Calculated properties

At the r2SCAN, for the best-conducting or the mean polarisation level, ZnSc8Hf6N15 [R3m] shows an energy of the lowest plasmon for the best-conducting or the mean polarisation of 2.05 eV.
At the r2SCAN+U level, CaNb2O6 [C2/m] shows a net moment of 0.00 μB per atom.
According to r²SCAN, Rb2Hg3Se2S2 [Pbcn] has an energy of formation of -0.71 eV per atom.
According to r2SCAN+rVV10, PbAl6P6Te2S24 [P1] has a volume of 25.6 Å³ per atom.
At the r²SCAN level, KHf2SbSe6 [P-31m] shows a density of 5.20 g/cm³, an energy above competing phases of -13 meV/atom and a cohesive energy of 4.40 eV/atom.
At the r²SCAN level, Mg2NbB6 [P6/mmm] shows an energy of formation of -0.42 eV per atom.
According to r²SCAN, Cs2CaH4 [I4/mmm] has a shear modulus of 11 GPa and a Young's modulus of 26 GPa.
At the r2SCAN, for the best-conducting or the mean polarisation level, KTaO2F [P3121] shows an energy of the lowest plasmon for the best-conducting or the mean polarisation of 2.51 eV.
According to r2SCAN+rVV10 with the gap of HSE06, with independent particles, BaBi2O4 [C2/m] has a film's extinction coefficient k at 193 nm of 1.18 and a film's refractive index n at 193 nm of 2.22.
At the r2SCAN+rVV10 level, alpha-KrF2 [I4/mmm] shows a density of 3.77 g/cm³, an energy above competing phases of -44 meV/atom and a cohesive energy of 0.71 eV/atom. When KrF2 (solid) is measured, the density is 3.2 g/cm³.
At the r²SCAN level, BaLaN4 [C2] shows a spread of the superconducting gap over the Fermi surface in r2SCAN, with any correction for spin-orbit coupling of 46 %, a London penetration depth without defects in r2SCAN, with any correction for spin-orbit coupling of 52 nm, a coherence length without defects in r2SCAN, with any correction for spin-orbit coupling of 410 nm, a product of λ and the phonons' mean square energy in r2SCAN, with any correction for spin-orbit coupling of 820 meV², a logarithmic mean energy of the phonons that couple in r2SCAN, with any correction for spin-orbit coupling of 22.0 meV and a depairing current density without defects of 9 MA/cm².
According to r²SCAN, Ba2InUS6 [P2_1/c] has a largest atomic moment of 1.18 μB, a magnetisation of 0.00 T and a lead of parallel spins over the best other order of -5 meV per magnetic atom.
According to HSE06, Mo2CS2 [R-3m] has a calculated band gap of 0.00 eV.
At the r2SCAN+rVV10 level, the (01-14) surface of Ca2PtInGaAs3 [P-3m1] shows a surface energy of 0.93 J/m².
According to r²SCAN, Li3MgNiO2F3 [P4/nmm] has an energy of formation of -2.72 eV per atom.
According to HSE06, InGa3As4 [Pmn2_1] has a calculated least direct gap of 1.02 eV. Measurements on In0.25Ga0.75As (alloy, F-43m) find a band gap of 1.18 eV (film, strained on GaAs, optical measurement).
At the r²SCAN level, Zn3P2 [Ia-3] shows an energy of formation of -0.25 eV per atom. In experiments on Zn3P2 (P42/nmc), the formation enthalpy is -159.1 kJ/mol (298 K).
At the vdW-DF-cx level, Sn2MoS2 [P-6m2] shows an energy of formation of -0.50 eV per atom.
At the r²SCAN level, Mg3B7 [P6/m] shows a volume of 9.9 Å³ per atom.
At the r2SCAN's bands fitted to HSE06's (with spin-orbit coupling) level, Sn2TeSe [P2_1/c] (temperature: 600, bands: hse06, carriers: electrons, doping: 19) shows a band gap of the bands used, in HSE06 with spin-orbit coupling of 0.77 eV.
At the r2SCAN+U level, WBO3 [P63/m] shows a free path beyond which half of the heat is carried at 300 K by the Boltzmann equation in r2SCAN+U of 57.2 nm and a share of the heat-carrying phonons' scattering that is by four-phonon collisions at 300 K by the Boltzmann equation in r2SCAN+U of 11.3 %.
At the Boltzmann equation in PET-MAD, on a structure that the potential relaxed and DFT didn't level, Rb2WSeO6 [P2_13] (temperature: 300) shows a mean width of the phonons, as a share of their frequency, at 300 K by the Boltzmann equation in a learned potential of 20.74 %.
At the PBEsol level, pyrite-type CuS2 shows a bulk modulus of 94 GPa. Measurements on it find a bulk modulus of 99 GPa (powder, synchrotron X-ray diffraction in a diamond anvil cell to 29.6 GPa).
According to r2SCAN, from the Fermi surface, Ba2YGa [Cmcm] has a mean plasma frequency of 1.48 eV.